{"formula": "AgPd2AuIn2", "sg": "#156", "xc": "DFT (PBEsol)", "density [g/cm³]": 12.13, "mean distance to the nearest neighbour [Å]": 2.768, "lattice constant a [Å]": 4.565, "lattice constant c [Å]": 5.669, "mean distance from the In site to its 14 nearest neighbours [Å]": 3.003}
{"formula": "CdMg3S2Se2", "sg": "#35", "case": "+0.75% biaxial strain in the (001) plane", "xc": "DFT (PBEsol)", "energy relative to the unstrained cell [meV/atom]": 0.338, "mean in-plane stress, positive in tension [GPa]": 0.319}
{"formula": "body-centered cubic Nb", "xc": "r2SCAN meta-GGA", "density [g/cm³]": 8.596, "mean distance to the nearest neighbour [Å]": 2.857, "lattice constant a [Å]": 3.299, "mean distance from the Nb site to its 8 nearest neighbours [Å]": 2.857, "experiment": "density = 8.58 g/cm³ (bcc, 293 K, X-ray diffraction), a = 3.3 Å (293 K, X-ray diffraction)"}
{"formula": "Al2PBi", "sg": "#156", "case": "+2.4% biaxial strain in the (11-20) plane", "xc": "SevenNet-0 (machine-learned potential)", "energy relative to the unstrained cell [meV/atom]": 7.439, "mean in-plane stress, positive in tension [GPa]": 1.873}
{"formula": "HfGeSi2O8", "sg": "I-4m2", "xc": "HSE06@PBE", "theoretical band gap [eV]": 2.9}
{"formula": "AuCuSn2", "sg": "P-3m1", "case": "+0.8% biaxial strain in the (0001) plane", "xc": "DFT (PBE)", "strain normal to the (0001) plane [%]": -0.538}
{"formula": "Zr3WGe3Si5", "sg": "P2", "xc": "DFT (PBE)", "shortest distance from Zr to its first shell of neighbours [Å]": 2.682, "longest distance from Zr to its first shell of neighbours [Å]": 3.393}
{"formula": "InSc2N3", "sg": "#164", "xc": "DFT (PBE)", "bulk modulus [GPa]": 186}
{"formula": "HfTi4Se10", "sg": "#164", "case": "+1.6% biaxial strain in the (0001) plane", "xc": "r2SCAN meta-GGA", "remark": "doubtful: the average over energy may be far from the value at the Fermi level itself, and can even change the other way", "density of states within about 0.4 eV of the Fermi level [states/eV per atom]": 0.214}
{"formula": "PtAgCu2", "sg": "#25", "xc": "DFT (PBEsol)", "energy of formation [eV/atom]": 0.0}
{"formula": "beta-GaS", "sg": "#194", "case": "on the lattice of GaSe", "xc": "PBE+D3(BJ)", "bulk modulus [GPa]": 13, "experiment": "unstrained GaS (P63/mmc): bulk modulus = 37 GPa"}
{"formula": "Pb2LaTaO6", "sg": "#25", "xc": "SevenNet-0 (machine-learned potential)", "energy of formation [eV/atom]": -2.3}
{"formula": "Ge3Si3N8", "sg": "P-6", "case": "+1% biaxial strain in the (0001) plane", "xc": "DFT (PBEsol)", "remark": "doubtful", "hole mass (harmonic mean over directions) [m_e]": 2.810, "energy relative to the unstrained cell [meV/atom]": 3.156}
{"formula": "Zr2AgC", "sg": "#194", "case": "on the lattice of Zr2InC", "xc": "revTPSS", "density of states within about 0.2 eV of the Fermi level [states/eV per atom]": 0.897}
{"formula": "Mg5Zn2O7", "sg": "#12", "xc": "DFT (PBE)", "shortest distance from O to its first shell of neighbours [Å]": 2.111, "longest distance from O to its first shell of neighbours [Å]": 2.164}
{"formula": "CaMgW2S8", "sg": "I-4", "xc": "DFT (PBEsol)", "hole mass (harmonic mean over directions) [m_e]": 0.961}
{"formula": "Y2Mn2O7", "sg": "#227", "case": "+0.75% biaxial strain in the (001) plane", "xc": "DFT (PBEsol)", "volume [Å³/atom]": 11, "experiment": "unstrained Y2Mn2O7 (Fd-3m): volume = 11.03 Å³/atom (diffraction)"}
{"formula": "NbRu", "sg": "P4/mmm", "case": "at 10 GPa", "xc": "DFT (PBEsol)", "mean Fermi velocity [10⁵ m/s]": 4.840}
{"formula": "MgCdZn2O4", "sg": "#6", "case": "-1% uniaxial strain along [001]", "xc": "DFT-LDA", "longest distance from Cd to its first shell of neighbours [Å]": 2.180, "mean transverse strain [%]": 0.389}
{"formula": "Ti3VC2N2", "sg": "R3m", "xc": "optB86b-vdW", "remark": "doubtful: it includes the strain energy of another functional's geometry", "energy of formation [eV/atom]": -1.3}
{"formula": "AuB3P3", "sg": "Pm", "xc": "DFT (PBE)", "energy of formation [eV/atom]": 0.1}
{"formula": "SrSc2TiO6", "sg": "#155", "case": "on the lattice of BaSc2TiO6", "xc": "r2SCAN meta-GGA", "mean electron mass [m_e]": 1.20}
{"formula": "pyrargyrite Ag3SbS3", "case": "-1.2% biaxial strain in the (0001) plane", "xc": "HSE06@PBE", "theoretical band gap [eV]": 0.9, "experiment": "unstrained Ag3SbS3 (pyrargyrite, R3c): band gap = 1.84 eV (powder, diffuse reflectance spectroscopy)"}
{"formula": "zinc-blende InP", "case": "+1.2% biaxial strain in the (001) plane", "xc": "GFN1-xTB (tight binding)", "volume [Å³/atom]": 27, "experiment": "unstrained InP (F-43m): volume = 25.03 Å³/atom (diffraction)"}